Simulation summary

[rSCAN] W2SSe3 (P3m1, #156): calculated width of the largest electronic gap close to E_F = 1.024 eV, calculated energy of the lowest unoccupied state relative to the highest occupied state = 1.024 eV
[PBEsol] InGaAl2N4 (Cm), neutral Ga vacancy (site 1 of 2), 32-atom cell: calculated width of the largest electronic gap close to E_F = 0.853 eV, calculated energy of the lowest unoccupied state relative to the highest occupied state = 0.000 eV
[PBE] CsLaNF (R3m): calculated width of the largest electronic gap close to E_F = 1.543 eV, calculated energy of the lowest unoccupied state relative to the highest occupied state = 1.543 eV
[HSEsol] magnesium cadmium zinc oxide MgCdZnO3 (P3m1, #156): calculated width of the largest electronic gap close to E_F = 1.540 eV, calculated energy of the lowest unoccupied state relative to the highest occupied state = 1.540 eV
[r2SCAN] barium zirconium titanium oxide Ba2ZrTiO6 (Pmm2, #25): calculated width of the largest electronic gap close to E_F = 2.827 eV, calculated energy of the lowest unoccupied state relative to the highest occupied state = 2.827 eV [experimental value: Ba2ZrTiO6 (alloy, Pm-3m): band gap 3.3 eV (diffuse reflectance)]
[HSE06@PBE] Mo4SSe7 (P3m1, #156), neutral Se vacancy (V_Se) (site 1 of 7), 36-atom cell: calculated width of the largest electronic gap close to E_F = 0.858 eV, calculated energy of the lowest unoccupied state relative to the highest occupied state = 0.858 eV
[LDA] SnPtS3Se (P3m1, #156), under -0.8% of biaxial strain in the (0001) plane (on the ordered crystal's own axes): calculated width of the largest electronic gap close to E_F = 0.508 eV, calculated energy of the lowest unoccupied state relative to the highest occupied state = 0.508 eV
[PBEsol] ScAlN2 (P3m1), P substituting for N (next to 3 Al and 1 Sc), 1 in 18: calculated width of the largest electronic gap close to E_F = 2.514 eV, calculated energy of the lowest unoccupied state relative to the highest occupied state = 2.514 eV
[PBEsol] indium gallium aluminum phosphide In4GaAl2P7 (R3m, #160), Zn dopant on an In site (Zn_In) (site 3 of 4), 8.33% Zn: calculated width of the largest electronic gap close to E_F = 0.604 eV, calculated energy of the lowest unoccupied state relative to the highest occupied state = 0.000 eV
[LDA] SnSiO4 (Pc, #7), Sb dopant on a Si site (Sb_Si), 1 in 4: calculated width of the largest electronic gap close to E_F = 2.125 eV, calculated energy of the lowest unoccupied state relative to the highest occupied state = 0.000 eV
[LDA] Ge2Si3 (Cm, #8), As dopant on a Si site (As_Si) (site 4 of 6), 1 in 18: calculated width of the largest electronic gap close to E_F = 0.388 eV, calculated energy of the lowest unoccupied state relative to the highest occupied state = 0.000 eV
[r2SCAN+rVV10] magnesium zinc telluride MgZn3Te4 (Pmm2, #25), Cd dopant on a Zn site (Cd_Zn) (site 2 of 2), 1 in 12: calculated width of the largest electronic gap close to E_F = 1.867 eV, calculated energy of the lowest unoccupied state relative to the highest occupied state = 1.867 eV [experimental value: undoped MgZn3Te4 (alloy, F-43m): band gap 2.4 eV (UV-vis-NIR transmittance)]
[PBEsol] cubic double perovskite Cs2AgInBr6, neutral In vacancy (V_In), 40-atom cell (remark: doubtful: the moment doesn't fit the electron count, so bands are partly filled on this k-mesh): calculated width of the largest electronic gap close to E_F = 0.882 eV, calculated energy of the lowest unoccupied state relative to the highest occupied state = 0.000 eV [experimental value: undoped Cs2AgInBr6 (Fm-3m): optical gap 2.36 eV (powder, diffuse reflectance)]
[PW91] 3C-SiC: calculated width of the largest electronic gap close to E_F = 1.392 eV, calculated energy of the lowest unoccupied state relative to the highest occupied state = 1.392 eV [experimental value: band gap 2.2 eV (3C, 298 K)]
[HSE06@PBE] CuPt-ordered GaAlAs2 (R3m, #160), P dopant on an As site (P_As) (next to 3 Al and 1 Ga), 1 in 14: calculated width of the largest electronic gap close to E_F = 2.010 eV, calculated energy of the lowest unoccupied state relative to the highest occupied state = 2.010 eV
[HSE06@PBE] Ge4SSe2Te (Pm, #6), neutral Ge on the Te site (Ge_Te), 32-atom cell: calculated width of the largest electronic gap close to E_F = 0.423 eV, calculated energy of the lowest unoccupied state relative to the highest occupied state = 0.300 eV
[RPBE+D3] cadmium mercury telluride CdHgTe2 (P3m1, #156), Li dopant on a Hg site (Li_Hg), 1 in 9: calculated width of the largest electronic gap close to E_F = 0.302 eV, calculated energy of the lowest unoccupied state relative to the highest occupied state = 0.000 eV
[PBE0] indium gallium aluminum arsenide InGaAlAs3 (P3m1, #156): calculated width of the largest electronic gap close to E_F = 1.700 eV, calculated energy of the lowest unoccupied state relative to the highest occupied state = 1.700 eV
[HSEsol] W2Mo2Se7Te (P3m1), neutral Te interstitial, 36-atom cell: calculated width of the largest electronic gap close to E_F = 0.648 eV, calculated energy of the lowest unoccupied state relative to the highest occupied state = 0.648 eV
[r2SCAN+rVV10] aluminum indium gallium oxide Al2InGaO6 (R3, #146), Mo dopant on an Al site (Mo_Al) (site 2 of 2), 1 in 8: calculated width of the largest electronic gap close to E_F = 2.498 eV, calculated energy of the lowest unoccupied state relative to the highest occupied state = 1.010 eV
[PBE+D3(BJ)] HfZrS3Se (P3m1, #156), neutral Se interstitial (Se_i), 24-atom cell: calculated width of the largest electronic gap close to E_F = 0.485 eV, calculated energy of the lowest unoccupied state relative to the highest occupied state = 0.485 eV
[PBE+D3] α-MgSO4, Cu dopant on a Mg site (Cu_Mg), 16.7% Cu: calculated width of the largest electronic gap close to E_F = 2.876 eV, calculated energy of the lowest unoccupied state relative to the highest occupied state = 1.876 eV
[PBEsol] In3GaAl2N6 (P3m1): calculated width of the largest electronic gap close to E_F = 0.231 eV, calculated energy of the lowest unoccupied state relative to the highest occupied state = 0.231 eV
[HSEsol] ScYSi2O7 (C2, #5): calculated width of the largest electronic gap close to E_F = 6.609 eV, calculated energy of the lowest unoccupied state relative to the highest occupied state = 6.609 eV
[HSE06@PBE] WSeS (P-3m1, #164): calculated width of the largest electronic gap close to E_F = 1.241 eV, calculated energy of the lowest unoccupied state relative to the highest occupied state = 1.241 eV [experimental value: WSeS (P3m1): optical gap 1.89 eV (film, 1 layer, 4 K, reflectance contrast and photoluminescence)]
[HSE06] Al3GaN4 (Pm-3m), O substituting for N (next to 6 Al), 1 in 16: calculated width of the largest electronic gap close to E_F = 2.981 eV, calculated energy of the lowest unoccupied state relative to the highest occupied state = 0.000 eV [experimental value: Al0.75Ga0.25N (alloy, wurtzite, P63mc): band gap 5.25 eV (film, 300 K, deep-UV photoluminescence)]
[PBE+D3(BJ)] magnesium zinc oxide Mg2ZnO3 (C2/m, #12), neutral O vacancy (V_O) (next to 3 Mg and 3 Zn), under -1% of biaxial strain in the (11-20) plane ({110} on the underlying cubic axes), 24-atom cell: calculated width of the largest electronic gap close to E_F = 2.025 eV, calculated energy of the lowest unoccupied state relative to the highest occupied state = 2.025 eV
[PBE0] SnGe2Si3N8 (Pm), neutral Si-on-Ge antisite (site 1 of 2), 42-atom cell: calculated width of the largest electronic gap close to E_F = 4.549 eV, calculated energy of the lowest unoccupied state relative to the highest occupied state = 4.549 eV
[HSE06@PBE] lithium hafnium fluoride Li2HfF6 (P-31m, #162): calculated width of the largest electronic gap close to E_F = 10.09 eV, calculated energy of the lowest unoccupied state relative to the highest occupied state = 10.09 eV
[HSE06@PBE] cadmium mercury sulfide Cd5HgS6 (P3m1, #156), neutral Hg on the Cd site (Hg_Cd) (site 4 of 5), 36-atom cell: calculated width of the largest electronic gap close to E_F = 1.502 eV, calculated energy of the lowest unoccupied state relative to the highest occupied state = 1.502 eV
[r2SCAN] Ga2AlP3 (Imm2), S substituting for P (next to 1 Al and 3 Ga), 16.7% S: calculated width of the largest electronic gap close to E_F = 1.884 eV, calculated energy of the lowest unoccupied state relative to the highest occupied state = 0.000 eV
[revPBE] Ge2SiN4 (P2_1/m, #11): calculated width of the largest electronic gap close to E_F = 3.353 eV, calculated energy of the lowest unoccupied state relative to the highest occupied state = 3.353 eV